Simulation summary

TiZr2HfO8 (Pm, no. 6)
functional: HISS
calculated smallest direct gap: 6.136 eV

MoAl2Ba3O9 (P-3m1, no. 164), P = 4 GPa
functional: GGA-PBEsol
calculated smallest direct gap: 1.703 eV

HfSe2 (hafnium diselenide) (R-3m, no. 166)
functional: rVV10
calculated smallest direct gap: 1.384 eV
measured: HfSe2 (1T, P-3m1): smallest direct gap = 2.02 eV (reflectivity)

ZrAg3NaTe4 (P-43m, no. 215)
functional: RS-DDH+SOC
calculated smallest direct gap: 2.928 eV

BiAuSr2 (Fm-3m, no. 225)
functional: WC
calculated smallest direct gap: 0.380 eV

Al2GaP2As (P3m1, no. 156), P = 1 GPa
functional: r²SCAN
calculated smallest direct gap: 2.104 eV

ZnHfN2 (P3m1)
functional: GW (G₀W₀@r2SCAN)
calculated smallest direct gap: 3.560 eV

Ba4Ag2AsP (P2/m)
functional: HISS
calculated smallest direct gap: 1.384 eV

POCl (P4/nmm, no. 129)
functional: HSE06+D3
calculated smallest direct gap: 2.839 eV

ZrAs2O6F2 (P-3m1, no. 164), P = 8 GPa
functional: r2SCAN0
calculated smallest direct gap: 6.841 eV

Cd2Hg2S3Se (P3m1, no. 156)
functional: optB88-vdW
remark: doubtful: the gap is so narrow that the bands may be crossed or inverted
calculated smallest direct gap: 0.115 eV

ScAcTeO6 (P312, no. 149), -2% strain applied along the [0001] axis
functional: revTPSS
calculated smallest direct gap: 3.111 eV

AgLaBaS3 (Cmcm, no. 63), +1.5% strain applied along the [001] axis
functional: r2SCAN+SOC
calculated smallest direct gap: 2.449 eV

NbAg3SeTe3 (R3m, no. 160)
functional: HSE
calculated smallest direct gap: 2.157 eV

AuBa2O2Cl (R-3m, no. 166)
functional: HSE
calculated smallest direct gap: 3.587 eV

CaPb2TeO6 (C2/m)
functional: mBJ
calculated smallest direct gap: 3.850 eV

CsHgInBr6 (P312)
functional: MS-B86bl
calculated smallest direct gap: 2.443 eV

K2SiH6 (potassium hexahydridosilicate) (Fm-3m, no. 225)
functional: HSE
calculated smallest direct gap: 3.520 eV

GaNa3P2O8 (C2/m, no. 12), with the lattice vectors of Na3InP2O8
functional: M08-SO
calculated smallest direct gap: 9.043 eV

GeSiO4 (Cmmm), at 4 GPa
functional: mBJ
calculated smallest direct gap: 5.147 eV

Ba4P2IBr (P2/m)
functional: DD-r2SCANH
calculated smallest direct gap: 2.492 eV

In2SbGaAlAs5 (Cm, no. 8), +4.5% strain applied along the [001] axis
functional: B1WC
calculated smallest direct gap: 1.226 eV

MgCa2O3 (Immm, no. 71)
functional: HSE
calculated smallest direct gap: 5.838 eV

FeSi-type ruthenium monosilicide, uniaxial strain ∥ [110]: +1%, transverse dimensions constant
functional: TPSSh
calculated smallest direct gap: 0.739 eV
measured: unstrained RuSi (P213): band gap = 0.26 eV (electrical transport)